DFT results

Ca₂ZnAlGe₂ (#187) / DFT-PBE / E_form -0.47 eV atom⁻¹
NaDyPb₂ (#225) / DFT (r2SCAN) / E_form -0.37 eV atom⁻¹
antiferroelectric NaCN (#59) / DFT (r2SCAN) / net spin moment 0.00 μB/atom
laitakarite (Bi₄Se₃) (#166) / hybrid DFT (HSE06) / calculated bandgap 0.00 eV
ordered Hg₀.₂₅Zn₀.₇₅ (#63) / DFT (r2SCAN) / volumetric mass density 9.42 g/cm³ / cohesive energy of the solid 1.12 eV atom⁻¹ / DOS at the Fermi level 0.196 per eV per atom
BaPo(BO₃)₂ (#148) / hybrid DFT (HSE06) / calculated minimum direct band gap 4.72 eV
Au₂BrF (#35) / r2SCAN, of the electrons alone / refractive index anisotropy (Δn) 0.398 / index of refraction 2.502
TlInS₂-III / r2SCAN, of the electrons alone, at long wavelengths / refractive index anisotropy (Δn) 0.366 / index of refraction 2.987 [expt.: TlInS2 (C2/c): refractive index = 2.58 (at 1100 nm, in the basal plane, 300 K, reflection and transmission)]
PbZn₅P₂Br₆ (#6) / HSE06 with spin-orbit coupling / uniaxial spin fraction at the CB edge (HSE06) 66 % / spin splitting at the bottom of the conduction band with the HSE06 hybrid functional 102 meV / αR (CBM, HSE06) 0.57 eV Å / overall weight of one spin axis in the CB-edge spin texture with the HSE06 hybrid functional 54 %
LiMg₄Ni₂Ge (#140) / a learned potential, which relaxed it where DFT didn't / volume from machine-learning force field relaxation without DFT refinement 17.13 A^3/atom / formation energy ΔEf predicted by a machine-learned interatomic potential (MLIP) for its own relaxed structure -0.123 eV atom⁻¹ / ML-predicted energy above hull at the ML-relaxed geometry 145 meV/atom
NaDyTi₂O₆ (#11) / DFT (r2SCAN) / cell volume per atom 10.9 A^3/atom
NiRuP4 (P21) / DFT (r2SCAN) / static dielectric constant ε0 38.2
Tc₅Si₃ (#140) / r2SCAN, from the Fermi surface / mean intraband plasma frequency 2.92 eV
NaBiTi2O6 (P4mm) / DFT (r2SCAN) / cell volume per atom 11.7 A^3/atom
monoclinic LiVO₃ / DFT (r2SCAN) / electronic dielectric constant 3.66 / min. optical phonon freq. (Γ point) -36 cm⁻¹ / maximum phonon frequency ω_max at Γ (with NAC) 1042 cm⁻¹
NaSrBiF6 (P3) / at 0 K, r2SCAN / maximum rij^S 32.33 pm/V / clamped n³r along the optimal direction 147.1 pm/V / maximum clamped EO figure of merit n³r/εr (εr in the field direction) 3.10 pm/V